Task: estimate the HSE06 result for orthorhombic Ge2Sn4SiC (No. 38) (remark: without LO-TO splitting).
Answer: top optical phonon 516 cm-1

Q: What does GFN1-xTB (tight binding) give for Ga4AsN3 (P-43m)?
A: The volume is 15.2 Å³/atom.

Q: What does HSEsol give for rhombohedral ordered MgSe0.5Te0.5 (No. 166) (-1.6% (0001) biaxial strain)?
A: The calculated smallest direct gap is 2.034 eV.

Task: estimate the r²SCAN+D3(BJ) result for alpha-N (No. 205) (external pressure of 1 GPa) (remark: without LO-TO splitting).
Answer: top optical phonon 2421 cm-1
In the lab, N2 (Pa-3) at ambient pressure shows a highest zone-centre phonon of 2328 cm⁻¹ (Raman).

Task: estimate the HSE06 result for orthorhombic ordered Sn0.125Ge0.125Si0.75 (No. 25) (sheared by +3% between the [010] and [001] axes).
Answer: lowest optical phonon at the zone centre (negative if imaginary) 78.06 cm⁻¹

Task: estimate the r²SCAN+D3(BJ)-ATM result for monoclinic TlInTi2O7 (No. 5).
Answer: energy of formation -2.39 eV/atom

Q: What does PBEsol give for orthorhombic Ta2WSi6 (No. 21)?
A: The phonon-limited resistivity at 300 K is 40.1 μΩ cm.

Q: What does MACE-MPA-0 (machine-learned potential) give for orthorhombic Na2Be2AsP (No. 74)?
A: The shear modulus (Hill average) is 31.22 GPa, the Young's modulus (Hill average) is 77.09 GPa, the highest zone-centre vibration of the computed cell is 535.4 cm⁻¹, the energy of mixing from NaBeP and NaBeAs in the P4/nmm structure is 1.912 meV/atom, the Poisson's ratio (Hill average) is 0.235 and the longitudinal speed of sound in a polycrystal is 5.651 km/s.

Task: estimate the HSE06 result for rhombohedral Mg2In2O5 (No. 160) (+3% [0001] uniaxial strain).
Answer: calculated band gap 2.92 eV

Q: What does PBEsol give for monoclinic Pb3Zn2Te5 (No. 12)?
A: The volume is 28.9 Å³/atom.

Q: What does PBEsol give for orthorhombic ordered Si0.5Ge0.125Sn0.375 (No. 25) (external pressure of 1 GPa)?
A: The calculated band gap is 0.00 eV.

Task: estimate the MACE-MPA-0 (machine-learned potential) result for tetragonal IrPtGe4 (No. 123).
Answer: energy of formation -0.29 eV/atom